Computed values

- C22H10Cl4N2 (P-1), at 4 GPa: HSE06+D3(BJ) mean atomic volume 10.1 Å^3/atom [measured: C22H10Cl4N2 (P-1) at ambient pressure: volume = 12.57 Å³/atom (174 K, diffraction)]
- Cu2GeTe3 (copper germanium telluride) (Imm2), +1% strain along the [001] axis, no transverse cell relaxation: MS1 average DOS within approximately ±0.2 eV of the Fermi level 0.165 states/eV per atom
- Ta3Nb4Co6 (R-3m), -0.75% (0001) biaxial strain: r2SCAN unit-cell parameter a 4.918 angstrom, unit-cell parameter c 25.96 angstrom, theoretical density 11.61 g/cc, average nearest-neighbor distance 2.524 angstrom, shortest center-to-vertex distance in the Co coordination polyhedron 2.400 angstrom, longest Co–X distance (X = first-shell neighbor) 2.987 angstrom
- Fe13Ge3 (Pm-3m), +1.5% (001) biaxial strain: r2SCAN computed bandgap 0.00 eV
- cubic niobium-tin, -3% (110) biaxial strain: HSE06 E(ε) − E(0) 13.02 meV/atom, average in-plane stress (tensile positive) -7.823 GPa
- InBN2 (P3m1), at the lattice parameters of GaBN2: GW (G0W0 from r2SCAN) computed bandgap 2.76 eV
- Ga2SnI6 (R3): r2SCAN+D3(BJ) mean atomic volume 40.5 Å^3/atom
- Pt4Rh2NiAl7 (C2/m): r2SCAN computed bandgap 0.00 eV
- W2Mo2SeTe7 (P3m1), +2% [1-100] uniaxial strain: LDA (remark: doubtful: the gap is so narrow that the bands may be inverted) m_e* 0.75 m_0
- Sc4Bi3S (Cmmm): BEEF-vdW formation energy from the elements -0.85 eV/atom
- CsCl-type CoSi (Pm-3m), +1.6% uniaxial strain along [001]: PBEsol mean atomic volume 10.4 Å^3/atom
- Sc2Ru6B (Fm-3m): r2SCAN-L average DOS within approximately ±0.2 eV of the Fermi level 1.281 states/eV per atom
- beta-lead dioxide (P4_2/mnm), +3% (001) biaxial strain: r2SCAN reflectivity R(λ = 589 nm) 20.95 %, refractive index n (λ = 589 nm) 2.473, imaginary refractive index (589 nm) 0.673, refractive index n (λ = 193 nm) 1.662, imaginary refractive index (193 nm) 0.786 [measured: unstrained PbO2 (plattnerite, P42/mnm): refractive index = 2.3 (at 671 nm, nearly opaque, no birefringence seen)]
- HfTa3SiC2 (Cmcm), on the lattice of HfZr3SiC2: r2SCAN average nearest-neighbor distance 2.356 angstrom, first-shell ⟨d⟩ at the Ta site 2.308 angstrom
- Hg2Be3Se3Te2 (Cm), +2% [010] uniaxial strain: PBEsol E(ε) − E(0) 1.891 meV/atom, longitudinal stress in uniaxial tension (+) or compression (−) 1.306 GPa
- Bi2Sb2Se3Te3 (R3m), R3m-type order, 20% pairs of dissimilar atoms: rev-vdW-DF2 total energy with respect to the R-3m configuration with 0% unlike-atom pairs 5.302 meV/atom
- Sc2InTe (P63/mmc): PET-OMat-S (machine-learned potential) lowest Γ-point phonon frequency excluding acoustic modes (imaginary reported as negative) 56.64 cm-1
- TiNbMoCu (Pmmm), (001) plane strained biaxially by +1.5%, remaining dimensions unchanged: BLYP average DOS within approximately ±0.4 eV of the Fermi level 0.907 states/eV per atom
- InGa3Al4N2As6 (Cm): SevenNet-0 (machine-learned potential) lowest Γ-point phonon frequency excluding acoustic modes (imaginary reported as negative) 41.56 cm-1
- CdSnAs2 (cadmium tin arsenide) (Cm): r2SCAN formation energy from the elements -0.13 eV/atom [measured: CdSnAs2 (I-42d): formation enthalpy = -60.7 kJ/mol]
- MgTaCo2 (Fm-3m): PBEsol formation energy from the elements -0.12 eV/atom
- SrSi4O9 (C2): HISS (remark: doubtful) harmonic mean of the directional hole effective masses 2.057 m_0
- Ti3Sn (Cmcm), -3% biaxial strain in the (001) plane: AM05 average DOS within approximately ±0.2 eV of the Fermi level 0.925 states/eV per atom, E(ε) − E(0) 27.10 meV/atom, average in-plane stress (tensile positive) -8.493 GPa
- Sn2TiPtSe8 (P2/m), at 2 GPa: r2SCAN+rVV10 unit-cell parameter a 6.532 angstrom, b-axis lattice constant 3.720 angstrom, unit-cell parameter c 11.28 angstrom, theoretical density 6.736 g/cc, average nearest-neighbor distance 2.570 angstrom, average Sn-site bond length (6 nearest neighbors) 2.692 angstrom